{"compound": "Pb-Sn compound Pb3Sn", "system": "slab cut parallel to the (0001) plane, thickness of about 11 Å, with substitution of the outermost Pb by In", "method": "r²SCAN", "theoretical band gap [eV]": 0.00}
{"compound": "Ga3TlGe4Te4", "space_group": "Cm", "system": "freestanding sheet, 1L nanosheet", "method": "revPBE+D3(BJ)", "theoretical band gap [eV]": 0.48}
{"compound": "zirconium titanium chromium nitride (Zr2Ti2CrN5)", "space_group": "Immm", "method": "PBEsol", "theoretical band gap [eV]": 0.00}
{"compound": "CdHgS2", "space_group": "Pmn21", "system": "(100) surface, 4.2 Å film", "method": "HSE06@PBE", "theoretical band gap [eV]": 2.78}
{"compound": "indium aluminum gallium oxide (In2AlGaO6)", "space_group": "R3", "method": "LDA", "theoretical band gap [eV]": 2.10}
{"compound": "Bi2Pb2Sr2AsCl3", "space_group": "Cm", "method": "LDA", "theoretical band gap [eV]": 0.25}
{"compound": "GaAl5N6", "system": "(10-10) film, about 9 Å thick ({11-20} on the underlying hexagonal axes)", "method": "HSE06", "theoretical band gap [eV]": 4.09}
{"compound": "ordered Ge0.8Si0.2", "space_group": "C2/m", "system": "(100) slab, film thickness: 17.2 Å, termination: H", "method": "HSE06@PBE", "theoretical band gap [eV]": 1.27, "measured": "bulk Ge0.8Si0.2 (diamond, random alloy, Fd-3m): band gap 0.85 eV (300 K)"}
{"compound": "SiSSe", "space_group": "P1", "method": "PBE0@PBE", "theoretical band gap [eV]": 4.25}
{"compound": "Sn-Bi compound SnBi", "system": "slab cut parallel to the (100) plane, thickness of about 9 Å, with substitution of the outermost Sn by Pb", "method": "PBEsol", "theoretical band gap [eV]": 0.00}
{"compound": "A-type Y2O3", "space_group": "P-3m1", "system": "(11-20) surface, 7.3 Å film", "method": "HSE06@PBE", "theoretical band gap [eV]": 4.21, "measured": "bulk Y2O3 (Ia-3): band gap 5.6 eV (approximate)"}
{"compound": "InGaO3", "space_group": "R-3", "system": "(0001) surface, 18.8 Å film", "method": "HSE06@PBE", "theoretical band gap [eV]": 3.27, "measured": "bulk InGaO3 (β-Ga2O3 type, C2/m): band gap 3.3 eV (approximate)"}
{"compound": "ferroelectric LiNbO3", "space_group": "R3c", "method": "PBEsol", "theoretical band gap [eV]": 3.39, "measured": "optical gap 3.79 eV"}
{"compound": "Au3Cd", "space_group": "Pm-3m", "system": "(111) surface, 4.9 Å film", "method": "WC", "theoretical band gap [eV]": 0.00}
{"compound": "Sb4SSe2Te3", "space_group": "Cm", "system": "freestanding sheet, 3-layer", "method": "r²SCAN+rVV10", "remark": "doubtful: so small a gap may close between the k-points", "theoretical band gap [eV]": 0.02}
{"compound": "GeAsSe", "space_group": "Pnna", "system": "freestanding sheet, 2-layer", "method": "LDA", "theoretical band gap [eV]": 1.52}
{"compound": "zinc-blende AlP", "space_group": "F-43m", "method": "r²SCAN", "theoretical band gap [eV]": 1.93, "measured": "band gap 2.45 eV (zincblende, 298 K, indirect)"}
{"compound": "cadmium manganese telluride (CdMnTe2)", "space_group": "P-3m1", "method": "HSEsol", "theoretical band gap [eV]": 0.00, "measured": "CdMnTe2 (alloy, F-43m): band gap 2.2 eV (293 K, optical absorption edge)"}
{"compound": "ruthenium nickel silicide (RuNiSi4)", "space_group": "P4/mmm", "system": "(101) slab, 9.5 Å thick film", "method": "r²SCAN", "theoretical band gap [eV]": 0.00}
{"compound": "Zr2GeSi3O12", "space_group": "P2", "method": "rVV10", "theoretical band gap [eV]": 4.19}
{"compound": "MgAgAs-type PbAuY", "system": "(110) slab, 11.9 Å thick film", "method": "PBE", "theoretical band gap [eV]": 0.00}
{"compound": "Bi3SbS2Te4", "system": "sheet", "method": "PBE", "theoretical band gap [eV]": 0.93}
{"compound": "MgGeN2", "space_group": "P3m1", "system": "(11-20) surface, 11.2 Å film", "method": "HSE06", "theoretical band gap [eV]": 1.86, "measured": "MgGeN2 (Pna21): band gap 4.28 eV (film, optical transmittance)"}
{"compound": "Pb3SeTe2", "space_group": "P-3m1", "method": "PBE", "theoretical band gap [eV]": 0.68}
{"compound": "AlInGa4N6", "space_group": "Cm", "method": "LDA", "theoretical band gap [eV]": 1.61}
{"compound": "ScLaAs2O8", "space_group": "I-4m2", "method": "HSE06", "theoretical band gap [eV]": 5.17}
{"compound": "ordered Si0.5Sn0.5", "space_group": "P3m1", "method": "PBEsol", "theoretical band gap [eV]": 0.34}
{"compound": "wurtzite ZnO", "system": "(10-10) slab, 5.7 Å thick film", "method": "PBE0@PBE", "theoretical band gap [eV]": 3.71, "measured": "bulk ZnO (adamantine, P63mc): band gap 3.3 eV (300 K)"}
{"compound": "manganese telluride (MnTe)", "space_group": "Fm-3m", "system": "(110) slab, 7.9 Å thick film", "method": "PBEsol", "remark": "not the ground state", "theoretical band gap [eV]": 0.00, "measured": "bulk MnTe (P63/mmc): band gap 1.3 eV (approximate)"}
{"compound": "strontium silver arsenide (SrAg2As2)", "space_group": "P4/nmm", "system": "(100) slab, 8.8 Å thick film", "method": "LDA", "theoretical band gap [eV]": 0.00}
{"compound": "zinc telluride (ZnTe)", "space_group": "P6422", "system": "(10-10) slab, 9.9 Å thick film", "method": "HSE06@PBE", "theoretical band gap [eV]": 1.57, "measured": "bulk ZnTe (cubic, F-43m): band gap 2.26 eV (300 K)"}
{"compound": "Cs2Ga2Br3Cl3", "space_group": "Fmm2", "system": "(110) surface, 15.0 Å film", "method": "r²SCAN", "theoretical band gap [eV]": 1.21}